Computed values

Zn$_2$CdO$_3$ (No. 186) by MACE-MPA-0 (machine-learned potential) -> formation energy -1.39 eV/atom
PbSn$_2$P$_2$ (No. 115) by SCAN (remark: doubtful) -> density of states within about 0.2 eV of the Fermi level 0.459 states/eV per atom
Co$_4$MnW$_3$P$_4$ (No. 6) by GGA-PBEsol -> lattice constant a 5.793 Å, lattice constant b 3.617 Å, lattice constant c 6.649 Å, density 11.51 g/cm³, mean distance to the nearest neighbour 2.250 Å, β of the conventional cell 90.16 °
PtNiAl3 (P3m1), -1.6% uniaxial strain along [1-100] by GGA-PBE -> density of states within about 0.2 eV of the Fermi level 0.215 states/eV per atom, energy relative to the unstrained cell 2.252 meV/atom, uniaxial stress, positive in tension -3.032 GPa
SrO (No. 194), initial structure: wurtzite by DFT-LDA -> energy relative to the rocksalt structure 94.24 meV/atom
B$_5$N$_3$As$_2$ (No. 44) by GGA-PBEsol -> calculated band gap 0.00 eV
NiCo$_2$K$_3$F$_9$ (No. 166) by r²SCAN -> net magnetic moment 0.53 μB/atom
CoNbS4, sheet, +1.5% uniaxial strain along a shortest lattice vector by GGA-PBE -> transverse strain in the plane -0.321 %
ordered PbS$_{0.5}$Se$_{0.5}$ (No. 123) by GGA-PBEsol -> energy relative to the R-3m order 9.568 meV/atom
CaIr2As2 (I4/mmm), on the lattice of CaCo2As2 by SCAN -> density of states within about 0.2 eV of the Fermi level 0.434 states/eV per atom
hexagonal WC (P-6m2) by GGA-PBE -> calculated band gap 0.00 eV; vs experimental value: band gap 0 eV (a metal, no gap)
Ni$_2$Co$_2$Fe$_3$ (No. 8) by GGA-PBEsol -> shortest distance from Ni to its first shell of neighbours 2.383 Å, longest distance from Ni to its first shell of neighbours 2.806 Å
Ni$_3$Ru$_7$ (No. 38), under biaxial strain of -1.6% in the (100) plane by r²SCAN -> density of states within about 0.2 eV of the Fermi level 1.002 states/eV per atom, energy relative to the unstrained cell 13.25 meV/atom, mean in-plane stress, positive in tension -10.67 GPa
Hf$_2$LaKO$_6$ (No. 38) by GGA-PBE -> formation energy -3.33 eV/atom
Al2SeS (Cm) by PBEsol+D3(BJ) -> volume 22.3 Å³/atom
Au$_3$RbSe$_2$ (No. 164), (0001)-plane biaxial strain: +3.6%, cell clamped out of plane by GW (G0W0 from PBE) -> calculated smallest direct gap 2.538 eV
D03 GaFe$_3$, at the lattice parameters of Fe$_3$Si by GGA-PBE -> mean distance to the nearest neighbour 2.426 Å, mean distance from the Ga site to its 8 nearest neighbours 2.426 Å
ScYO3 (P3m1), at 10 GPa by GGA-PBEsol -> calculated band gap 3.76 eV; vs experimental value: ScYO3 (phase not stated): band gap 5.8 eV (film, co-sputtered on Ge)
Al$_3$GaZn$_2$O$_8$ (No. 8) by GGA-PBEsol -> mean electron effective mass 0.30 m_e
BaCuSeF (P4/nmm) by WC -> calculated smallest direct gap 1.639 eV; vs experimental value: band gap 3.0 eV (optical measurement)
δ-TiH2 (Fm-3m) by GGA-PBE (remark: doubtful: the cell is unstable against strain in DFT) -> elastic constant C11 122.4 GPa, elastic constant C12 154.4 GPa, elastic constant C44 -15.89 GPa
pyrochlore Y$_2$Ge$_2$O$_7$, under uniaxial strain of -1.2% in the [111] direction by GGA-PBE -> energy relative to the unstrained cell 1.487 meV/atom, uniaxial stress, positive in tension -3.282 GPa
KCuH2O2 (C2) by r²SCAN -> calculated band gap 2.70 eV
MoTiS3Te (P3m1) by PBE+D3(BJ) -> density of states within about 0.2 eV of the Fermi level 0.626 states/eV per atom, largest spin moment on one atom 0.154 μB